Formula  Symmetry  System  experimental value  Functional  Remark  Result
B2 nitinol  Pm-3m  -  TiNi (P21/m): volume 13.73 Å³/atom (diffraction)  PBE  -  volume 13.6 Å³/atom
GeHf3O8  R3m  -  -  PBEsol  doubtful  calculated smallest direct gap 4.614 eV
ZnPbS2 (zinc lead sulfide)  R-3m  -  -  PET-OMat-S (machine-learned potential)  -  formation energy -0.47 eV/atom
PbMnCl2I2  -  2D sheet, biaxial in-plane strain ε = +1.2%  -  revPBE  -  electron affinity 3.74 eV
Ni2InSb  Pmn21  -1% uniaxial strain along [010]  -  PBEsol  -  density of states within about 0.2 eV of the Fermi level 0.360 states/eV per atom; energy relative to the unstrained cell 0.350 meV/atom; uniaxial stress, positive in tension -0.736 GPa
VSn2S2Se4  Cm  (001)-plane biaxial strain: +2.25%  -  PBE+D3(BJ)  -  longest distance from V to its first shell of neighbours 2.584 Å; strain normal to the (001) plane -2.759 %
Nb3Mo3Al2  Pmm2  -  -  rSCAN  -  density of states within about 0.2 eV of the Fermi level 0.884 states/eV per atom
cubic SrRuO3  Pm-3m  -  SrRuO3 (Pnma): volume 12.08 Å³/atom (diffraction)  LAK  doubtful  volume 12.7 Å³/atom
Sn (tin)  R-3  -  Sn (β (white), I41/amd): density 7290 kg/m³ (293 K)  r2SCAN  -  density 6.261 g/cm³; mean distance to the nearest neighbour 2.868 Å; lattice constant a 11.38 Å; lattice constant c 6.735 Å; shortest distance from Sn to another atom 2.868 Å
Ni (nickel)  -  -  ordered moment 0.62 μB (for Ni, neutron scattering)  r2SCAN  -  density of states within about 0.2 eV of the Fermi level 1.221 states/eV per atom; mean Fermi velocity 3.572 10⁵ m/s; spin polarisation near the Fermi level -76.84 %; largest spin moment on one atom 0.821 μB
HfTa2WC4 (hafnium tantalum tungsten carbide)  R3m  (0001)-plane biaxial strain: -2%  -  r2SCAN  -  lattice constant a 3.099 Å; lattice constant c 62.96 Å; density 14.69 g/cm³; mean distance to the nearest neighbour 2.206 Å; shortest distance from C to its first shell of neighbours 2.176 Å; longest distance from C to its first shell of neighbours 2.261 Å
LiCu4PAs2  P4/mmm  -  -  PBE  -  density of states within about 0.2 eV of the Fermi level 0.509 states/eV per atom
PbTi2SnO6  P4mm  -  -  MACE-MPA-0 (machine-learned potential)  doubtful: it relaxed to a cell whose proportions differ from the given one's by over 8%  lowest optical phonon at the zone centre (negative if imaginary) 70.52 cm⁻¹
Cs2PdI6 (cesium palladium iodide)  I4/mmm  -  -  GW (G0W0@PBE)  -  calculated band gap 0.73 eV
CSi5N8  I-4  uniaxially strained by -1.5% along [001]  -  GFN1-xTB (tight binding)  -  mean electron effective mass 0.94 m_e
Mg2BiTe2 (magnesium bismuth telluride)  P6_3/mmc  -  -  PBE+D3(BJ)  -  formation energy -0.27 eV/atom
In2Al2GaP5 (indium aluminum gallium phosphide)  C2  -  -  LDA  -  calculated band gap 1.56 eV
Li2I3  R-3c  -  -  PET-MAD-S 1.6 (machine-learned potential)  -  volume 30.3 Å³/atom
NaCl-type silver iodide  -  -  AgI (P6mm): volume 34.45 Å³/atom (diffraction)  PBEsol  -  volume 26.8 Å³/atom
Pt-Ga compound Pt2Ga3  P-3m1  -  -  r2SCAN  -  density of states within about 0.2 eV of the Fermi level 0.229 states/eV per atom; melting point 1045 K
Pt4SiGe3  Pm  -  -  PBEsol  -  density 13.43 g/cm³; mean distance to the nearest neighbour 2.464 Å; lattice constant a 5.705 Å; lattice constant b 3.681 Å; lattice constant c 6.040 Å; β of the conventional cell 90.17 °
B2 VRu  -  -  volume 13.37 Å³/atom (diffraction)  LDA  -  volume 12.8 Å³/atom
GeSi3O8  P3m1  -  -  WC  doubtful: it includes the strain energy of another functional's geometry  formation energy -2.47 eV/atom
WMoN2  P3m1  -  -  PET-OMat-S (machine-learned potential)  -  volume 10.2 Å³/atom